Simulation summary

1. rhombohedral barium rhenium fluoride BaReF$_6$ (#148): PBEsol formation energy per atom -2.75 eV/atom
2. W2Mo (Cmmm): AM05 mean density of states in a window of roughly ±0.2 eV centred on E$_F$ 0.497 states/eV per atom
3. BaZrO3 (I4/mcm), +1.5% biaxial strain in the (001) plane: r2SCAN (remark: doubtful; without LO-TO splitting) highest-frequency Γ mode without LO–TO splitting 780 1/cm [experiment: unstrained BaZrO3 (cubic perovskite, Pm-3m): highest zone-centre phonon 516 cm⁻¹ (single crystal, infrared reflectivity with Kramers-Kronig analysis)]
4. HfTi2Os3Al6 (Imm2): AM05 mean atomic volume 14.6 Å3/atom
5. GaAlPN (Pmm2): TM (remark: doubtful: the cell isn't fully relaxed) mean density of states in a window of roughly ±0.2 eV centred on E$_F$ 0.063 states/eV per atom
6. CaRhSn (P4/nmm): PBEsol mean density of states in a window of roughly ±0.2 eV centred on E$_F$ 0.622 states/eV per atom, isotropic shear modulus μ (Hill approximation) 30.18 GPa, Young's modulus E in the Hill approximation 78.41 GPa, single-crystal elastic constant C11 114.4 GPa, single-crystal elastic constant C12 46.40 GPa, single-crystal elastic constant C13 42.10 GPa
7. BaCa (Fd-3m): r2SCAN (remark: doubtful: two programs disagree under PBEsol) intrinsic resistivity at 300 K 55.3 micro-ohm cm
8. Nb3V3C5N (P4/mmm): r2SCAN mean atomic volume 10.2 Å3/atom
9. monoclinic Mg-Ag-Zn-Hg compound Mg$_2$AgZn$_2$Hg (#12), (001)-plane biaxial strain: +2.25%, cell clamped out of plane: HSE06 mean density of states in a window of roughly ±0.2 eV centred on E$_F$ 0.244 states/eV per atom, mean in-plane stress (negative in compression) 3.303 GPa
10. Ti2CuAl5 (Cmmm): HSE06 mean density of states in a window of roughly ±0.2 eV centred on E$_F$ 0.258 states/eV per atom
11. CeSnO4 (P4/mmm), -3% biaxial strain in the (001) plane: HISS calculated band gap E$_g$ 3.11 eV
12. cubic lithium silver oxide Li$_7$AgO$_4$ (#215): RPA@r2SCAN (remark: doubtful: the cell and its end members may not have kept one structure) mixing energy relative to Li$_2$O and Ag$_2$O in the Fm-3m structure 96.67 meV per atom
13. Rb4AuI3 (Cmmm): HSE06 calculated band gap E$_g$ 3.84 eV
14. tetragonal Ti-Au compound Ti$_7$Au (#123): PET-OMAD-S (machine-learned potential) (remark: doubtful: it relaxed to a cell whose proportions differ from the given one's by over 8%) lowest zone-center optical phonon frequency (negative if imaginary) 72.99 1/cm
15. tetragonal V-Ag-Pd compound V$_2$AgPd$_5$ (#139): PBEsol+SOC (remark: not the ground state) calculated band gap E$_g$ 0.00 eV
16. orthorhombic Ta-Pt compound TaPt (#63): PET-OMat-S (machine-learned potential) mean atomic volume 16.8 Å3/atom
17. hexagonal Ba-Cd compound BaCd$_5$ (#191): PBEsol calculated band gap E$_g$ 0.00 eV
18. gamma-indium monoselenide (#160), +3.38% shear, axes [1-100] and [11-20]: r2SCAN+D3(BJ) (remark: without LO-TO splitting) highest-frequency Γ mode without LO–TO splitting 228 1/cm [experiment: unstrained InSe (gamma (layered), R3m): highest zone-centre phonon 227 cm⁻¹ (Raman)]
19. cubic Mg-Zr-Cu compound MgZrCu$_4$ (#216): PBEsol lowest zone-center optical phonon frequency (negative if imaginary) 114.9 1/cm, total EPC strength λ 0.174, conduction-electron mean free path at room temperature 10.35 nm
20. La2Ni8PtSi (Immm): HSE06 calculated band gap E$_g$ 0.00 eV
21. Lu3Pd6Ag2Au (C2/m): PBEsol formation energy per atom -0.79 eV/atom
22. monoclinic gallium monochloride (#12), +3.6% shear, axes [100] and [010]: r2SCAN+rVV10 calculated minimum direct energy gap 0.880 eV
23. cubic La-Ni compound LaNi$_2$ (#227), same cell size and shape as LaRh$_2$: HSE06 (remark: doubtful: the cells may be in different spin or electronic states, so their differences needn't come from the stated change) lowest zone-center optical phonon frequency (negative if imaginary) 55.67 1/cm
24. monoclinic strontium yttrium silver selenide Sr$_2$YAgSe$_4$ (#10): PBEsol compression modulus 56 GPa